compound & symmetry & case & lab value & method & remark & result \\
\hline
orthorhombic PtPdSi$_2$(0 1 0) & Pmc2$_1$ & 12.1-Å-thick slab & - & PBEsol & - & near-Fermi-level density of states (DOS, window half-width ≈ 0.2 eV) 0.482 states/eV per atom \\
trigonal WSiC$_2$ & P3m1 & aluminum replacing silicon (site 2 of 2), site fraction 1/8 & - & LDA & doubtful: it includes the strain energy of another functional's geometry & energy of substitution 0.66 eV \\
orthorhombic RbTlGa$_2$Se$_2$Te$_2$ & F222 & - & - & PBEsol & - & E$_{mix}$ (ref. TlGaSeTe and RbGaSeTe, both Fmmm) 2.802 meV per atom \\
fct iron platinum(1 1 0) & - & 9.5-Å-thick slab & - & PBEsol & - & near-Fermi-level density of states (DOS, window half-width ≈ 0.2 eV) 0.874 states/eV per atom; degree of spin polarisation around E$_F$ -50.47 %; max. atomic spin moment m$_s$ 3.142 μB \\
trigonal SnSi$_2$Ge$_3$ & P3m1 & - & - & PBE & - & lattice parameter a 4.087 Å; unit-cell parameter c 20.32 Å \\
orthorhombic nickel(II) chromate & Cmcm & - & - & PBE+U & - & calculated bandgap energy 1.47 eV \\
rhombohedral ordered Ta$_{0.5}$Nb$_{0.5}$Fe$_2$Al(11$\bar{2}$0) & R$\bar{3}$m & 6.3-Å-thick slab & - & PBE & doubtful & γ$_{surf}$ 2.71 J/m² \\
tetragonal LiAgF$_2$(1 1 0) & I$\bar{4}$2d & 7.3-Å-thick slab & - & PET-OMat-S (machine-learned potential) & - & γ$_{surf}$ 0.31 J/m² \\
rock-salt BaSe & Fm-3m & (001) surface, 16.4 Å film & bulk BaSe (NaCl type, Fm-3m): smallest direct gap = 3.66 eV (single crystal, 2 K, direct gap at X point) & PBEsol & - & calculated minimum direct energy gap 1.730 eV \\
orthorhombic PdNiGe$_2$ & Pmm2 & - & - & PBE & without LO-TO splitting & top zone-centre optical mode 250 1/cm \\
orthorhombic TiNiGe(0 0 1) & Pnma & 10.6-Å-thick slab & - & PBEsol & - & average distance from each atom to its closest neighbor 2.425 Å; film thickness t from the outermost nuclear positions 9.259 Å; shortest nearest-neighbor distance 2.310 Å \\
2H-WSSe & P63mc & sheet, 2 layers & - & PBE+D3(BJ) & doubtful & E$_{vac}$ − E$_{CBM}$ 3.28 eV \\
monoclinic ordered Ge$_{0.5}$Si$_{4.5}$C & Cm & indium replacing silicon (site 4 of 9), site fraction 1/18 & - & r2SCAN & - & lattice parameter a 19.18 Å; unit-cell parameter b 3.563 Å; unit-cell parameter c 6.315 Å; mean dopant–nearest-neighbour distance 2.175 Å; change in cell volume per atom 2.204 % \\
trigonal Mg$_2$CdO$_3$(10$\bar{1}$0) & P$\bar{3}$m1 & 10.8-Å-thick slab & - & PBEsol & doubtful: it includes the strain energy of another functional's geometry & γ$_{surf}$ 2.63 J/m² \\
tetragonal K$_2$PtH$_4$(1 0 0) & I4/mmm & 5.7-Å-thick slab & - & HSE06@PBE & - & E$_{vac}$ − E$_{CBM}$ 1.49 eV \\
trigonal SnGe$_2$SSe$_2$ & P3m1 & neutral tin-on-germanium antisite (next to 3 S and 3 Se), 24-atom cell, chemical potentials of the pure elements & - & LDA & - & formation enthalpy -0.22 eV \\
monoclinic zirconium oxide & P2$_1$/c & - & a = 5.148, b = 5.203, c = 5.316 Å (on the paper's own axes), density = 5.83 g/cm³ (monoclinic) & PBEsol & - & lattice parameter a 5.128 Å; unit-cell parameter b 5.212 Å; unit-cell parameter c 5.296 Å; crystallographic density D$_x$ 5.864 g cm⁻³; average distance from each atom to its closest neighbor 2.083 Å; conventional unit-cell parameter β 99.61 degrees \\
orthorhombic Li$_2$SrNb$_2$O$_7$ & Cmcm & fluorine replacing oxygen (site 1 of 4), site fraction 1/14 & - & PBE & doubtful & total magnetic moment per cell 0.250 μB; max. atomic spin moment m$_s$ 0.140 μB \\
monoclinic ordered CdS$_{0.5}$Se$_{0.5}$ & Pm & arsenic replacing selenium (site 2 of 4), site fraction 1/8 & - & PBE & - & calculated width of the largest electronic gap close to E$_F$ 0.439 eV; calculated E$_{gap}$ (HOMO-LUMO) 0.000 eV \\
ZnHgSeTe & Pmm2 & I substituting for Te, 25% I & - & PBE & - & calculated E$_{gap}$ (HOMO-LUMO) 0.000 eV \\
2H-tantalum disulphide & P6$_3$/mmc & 2D form, 2-layer stack & - & PW91 & - & near-Fermi-level density of states (DOS, window half-width ≈ 0.2 eV) 0.745 states/eV per atom \\
monoclinic NiCu(0 0 1) & C2/m & 4.2-Å-thick slab & - & LDA & - & calculated bandgap energy 0.00 eV \\
orthorhombic ordered CdBr$_{1.5}$Cl$_{0.5}$ & Fmm2 & - & - & RPBE+D3 & doubtful: it includes the strain energy of another functional's geometry & E$_{mix}$ (ref. CdCl$_2$ and CdBr$_2$, both P$\bar{4}$m2) 2.758 meV per atom \\
rhombohedral ordered In$_{0.8}$Al$_{0.2}$P$_{0.6}$Sb$_{0.4}$(0 1 0) & R3m & 8.6-Å-thick slab & - & PBE & doubtful: it includes the strain energy of another functional's geometry & γ$_{surf}$ 0.46 J/m² \\
monoclinic ordered W$_{0.8}$Mo$_{0.2}$(1 1 0) & C2/m & 8.5-Å-thick slab & - & r2SCAN & - & WF 4.42 eV \\
delafossite CuRhO$_2$(10$\bar{1}$0) & - & 4.4-Å-thick slab & - & SCAN & - & WF 5.81 eV \\
epsilon-elemental iron(10$\bar{1}$1) & - & 5.6-Å-thick slab & - & PBE & doubtful & average distance from each atom to its closest neighbor 2.334 Å; film thickness t from the outermost nuclear positions 3.902 Å; shortest nearest-neighbor distance 2.308 Å \\
YB2C2 & P4/mbm & (101) surface, 5.8 Å film & - & PBEsol & - & average distance from each atom to its closest neighbor 1.683 Å; film thickness t from the outermost nuclear positions 4.895 Å; shortest nearest-neighbor distance 1.496 Å \\
monoclinic Mg$_3$Cd$_2$ZnSe$_6$ & Cm & phosphorus replacing selenium (site 5 of 6), x_P = 5.56% & - & LDA+U & doubtful: the moment doesn't fit the electron count, so bands are partly filled on this k-mesh & total magnetic moment per cell 0.824 μB; max. atomic spin moment m$_s$ 0.178 μB \\
CuAu-ordered InGaSb2 & P-4m2 & - & - & PBEsol & - & lattice parameter a 4.459 Å; unit-cell parameter c 6.349 Å; crystallographic density D$_x$ 5.631 g cm⁻³; average distance from each atom to its closest neighbor 2.707 Å; mean Ga–neighbor distance (4 nearest neighbors) 2.675 Å \\
hexagonal Zr$_6$FeTeS & P$\bar{6}$ & - & - & LDA & - & near-Fermi-level density of states (DOS, window half-width ≈ 0.4 eV) 0.840 states/eV per atom; E$_{mix}$ (ref. Zr$_6$FeTe$_2$ and Zr$_6$FeS$_2$, both P$\bar{6}$2m) -0.300 meV per atom \\
wurtzite indium mononitride & P6$_3$mc & - & volume = 15.39 Å³/atom (diffraction) & PBEsol & - & average volume per atom 15.5 Å3/atom \\